DFT results

NiSeS (space group P3m1) by HSE → theoretical band gap 0.0 eV
IrZr2CaO8 (space group Cmmm) by r²SCAN → gap slope with pressure 1.5 meV/GPa, theoretical gap slope with log volume -0.27 eV, theoretical least direct gap slope with log volume -0.27 eV, log moment slope with log volume 0.17, hydrostatic bulk modulus 184 GPa
Pt3CoY2Si4 (space group P-4m2) by r²SCAN → theoretical band gap with spin-orbit coupling 0.00 eV
RuMg2CaH8 (space group P-3m1) by r²SCAN → field gradient Vzz (Ca) -3.33 ×10²¹ V/m², field gradient's asymmetry (Ca) 0.00, quadrupole coupling size (Ca) 3.29 MHz, highest NQR line (Ca) 0.704 MHz, field gradient Vzz (Mg) -0.67 ×10²¹ V/m², field gradient's asymmetry (Mg) 0.00
CuLuB5O10 (space group Ibam) by r²SCAN → gap slope with pressure -9.5 meV/GPa, theoretical gap slope with log volume 1.03 eV, theoretical least direct gap slope with log volume 1.05 eV, log moment slope with log volume 0.06, hydrostatic bulk modulus 108 GPa
C6H20I4N2O2Pb (space group P21/c) by r²SCAN+rVV10 shifted to the HSE06 gap → refractive index at 589 nm (perpendicular to the bc plane) 2.08, refractive index at 589 nm (along c) 2.18, refractive index at 589 nm (along b) 2.21
AuAg5Te4 (space group C2/m) by r²SCAN+rVV10 → theoretical band gap with spin-orbit coupling 0.00 eV
Mg2Pd3Cu (space group P4/mmm) by r²SCAN → permittivity at 633 nm (ε1) -9.9, permittivity at 633 nm (ε2) 14
CuHfGe (space group Pnma) by r²SCAN → mean Bader charge (Hf) 1.49 e, mean Bader charge (Cu) -0.41 e, mean Bader charge (Ge) -1.08 e
MnCrNbO6 (space group P42nm) by r²SCAN+U → hole mass (in the ab plane) 4.3 m_e
Ti2PS10 (space group P21212) by r²SCAN+rVV10 shifted to the HSE06 gap → theoretical onset above band gap 0.20 eV, onset of direct absorption at 10 per μm 3.21 eV, direct absorption at 589 nm 4.2 per μm, efficiency of an ideal solar cell 0.5 μm thick by direct absorption 21.6 %
h-MgO by HSE → theoretical band gap 5.0 eV [experimental value: MgO (Fm-3m): band gap = 7.8 eV]
Sr7HfN6 (space group Pbcn) by r²SCAN → volume 20 Å³ per atom
PdFe3Ti4 (space group P4/mmm) by r²SCAN → volume 14 Å³ per atom
InHf2C MAX phase by r²SCAN → elastic constant (C11) 295 GPa, elastic constant (C12) 68.5 GPa, elastic constant (C13) 66.8 GPa, elastic constant (C33) 261 GPa, elastic constant (C44) 89.6 GPa
CaGeBr4 (space group C2) by r²SCAN+rVV10 → hole mass (at 19° from [10−1]) 0.84 m_e, hole mass (along b) 1.2 m_e, hole mass (at 22° from [101]) 2.8 m_e
Ni2In-type CaH2 (space group P63/mmc) by HSE → theoretical least direct gap 3.44 eV, theoretical band gap with spin-orbit coupling 1.50 eV
Sc6PdSb2 (space group P-62m) by r²SCAN → electrons per atom (filled shells, Sc 3d) 1.9, band centre from the Fermi level (filled shells, Sc 3d) -1.68 eV, electrons per atom (filled shells, Pd 4d) 9.2, band centre from the Fermi level (filled shells, Pd 4d) -3.85 eV, electrons per atom (filled shells, Sb 5s) 1.6, band centre from the Fermi level (filled shells, Sb 5s) -10.18 eV
TaCr2LaBa2O8 (space group P4/mmm) by r²SCAN+U → gap slope with pressure -54.5 meV/GPa, theoretical gap slope with log volume 7.14 eV, theoretical least direct gap slope with log volume 7.14 eV, log moment slope with log volume 0.42, hydrostatic bulk modulus 131 GPa
CsCu(BF4)2 (space group R-3) by r²SCAN → nearest neighbours (B–F) 1.40 Å, nearest neighbours (Cu–F) 2.26 Å, nearest neighbours (Cs–F) 3.06 Å
C10H9ClN2O (space group P-1) by r²SCAN+rVV10 → energy of formation -0.1 eV per atom
ZnPd3Y2Si4 (space group P-4m2) by r²SCAN → mean Bader charge (Y) 1.76 e, mean Bader charge (Pd) -1.31 e, mean Bader charge (Zn) 0.07 e, mean Bader charge (Si) 0.08 e
Ni2Fe (space group C2/m) by r²SCAN + SOC → magnetic anisotropy constant 0.45 MJ/m³, magnetic anisotropy energy 0.031 meV per magnetic atom, magnetic anisotropy field 0.74 T, magnetic hardness parameter 0.49, bound on the energy product 464 kJ/m³, spin magnetisation 1.53 T [experimental value: Ni2Fe (alloy, Fm-3m): saturation moment per atom = 1.444 μB (2 K, SQUID)]
Zn3Cr4V2C3 (space group C2/c) by r²SCAN → resistivity times mean free path along worst axis 188 ×10⁻¹⁶ Ω m²
Sc8SiAs3Te4 (space group R-3m) by r²SCAN → field gradient Vzz (Si) 0.32 ×10²¹ V/m², field gradient's asymmetry (Si) 0.00, field gradient Vzz (As) 0.19 ×10²¹ V/m², field gradient's asymmetry (As) 0.51, quadrupole coupling size (As) 1.45 MHz, highest NQR line (As) 0.759 MHz
FeBi2F8 (space group C2/m) by r²SCAN+U+rVV10 → distance to the next valence band of its spin 1.77 eV
Al9Ir3Sc2 (space group C2/c) by r²SCAN → plasma frequency 3.32 eV, rms Fermi velocity 4.54 ×10⁵ m/s, resistivity times mean free path 21.9 ×10⁻¹⁶ Ω m², lowest plasma frequency 2.24 eV, highest plasma frequency 3.81 eV, resistivity times mean free path along best axis 17.3 ×10⁻¹⁶ Ω m²
InPmBa2S5 (space group Cmc21) by r²SCAN+rVV10 → nearest neighbours (In–S) 2.41 Å, nearest neighbours (Pm–S) 2.70 Å, nearest neighbours (Ba–S) 3.14 Å
PuCs2O2F4 (space group C2/m) by r²SCAN+U → site moments (Pu) 1.67 μB, site moments (O) -0.11 μB
Zn6PtIr2 (space group P6/mmm) by r²SCAN → states at the Fermi level per eV per atom of its element (Ir 5d) 0.56, states at the Fermi level per eV per atom of its element (Pt 5d) 0.20, states at the Fermi level per eV per atom of its element (Zn 3d) 0.007
Sb3AsS6 (space group P21/m) by r²SCAN+rVV10 → electron density of states mass 1.1 m_e, effective density of conduction states at 300 K 2.9e+19 per cm³, distance to the next conduction band 0.14 eV, hole mass 1.4 m_e, hole density of states mass 2.4 m_e, effective density of valence states at 300 K 9.2e+19 per cm³
AlRh5Sc4 (space group P4/mmm) by r²SCAN → electrons per atom (filled shells, Sc 3d) 1.8, band centre from the Fermi level (filled shells, Sc 3d) -2.78 eV, electrons per atom (filled shells, Rh 4d) 8.4, band centre from the Fermi level (filled shells, Rh 4d) -2.99 eV, electrons per atom (filled shells, Al 3p) 2.1, band centre from the Fermi level (filled shells, Al 3p) -3.94 eV